Crystal & Symmetry & System & Functional & Result & experiment \\
\hline
Sr2Pd3Ge & R-3m & - & rev-vdW-DF2 & density of states within about 0.2 eV of the Fermi energy 0.452 states/eV per atom & - \\
alpha-Ti3C2Si & - & - & HISS & calculated band gap 0.0 eV & band gap = 0 eV (a metal, no gap) \\
Ti2TaC2 & C2/c & - & r²SCAN & average volume per atom 12 A^3/atom & - \\
Nb4VCrC2N4 & Cm & ε_biax = -3% in the (100) plane & r²SCAN+SOC & density of states within about 0.4 eV of the Fermi energy 0.340 states/eV per atom; E(ε) − E(0) 43.28 meV per atom; average in-plane normal stress (+ tensile, − compressive) -23.58 GPa & - \\